DFT results

According to Buckingham (force field), titanium(IV) oxide-II (uniaxial [001] strain of +0.5%) has an average volume per atom of 10.0 Å³ per atom. As measured, unstrained TiO2 (P42/mnm) has a volume of 10.41 Å³/atom (diffraction).
At the hybrid DFT (HSE06) level, TaVO$_5$ (Pnma) (-2.4% (001) biaxial strain) shows a theoretical electronic band gap of 3.51 eV.
At the HSE06@PBE level, tungsten(IV) sulfide (WS$_2$) (P6$_3$/mmc) (-1.5% (0001) biaxial strain) shows a theoretical electronic band gap of 1.38 eV. As measured, WS2 (P63/mmc) has a band gap of 1.3 eV (single crystal, p-type).
According to PET-OMat-S (machine-learned potential), Rb$_2$AgSb (Cmcm) (-0.8% (100) biaxial strain) has an average volume per atom of 39.1 Å³ per atom.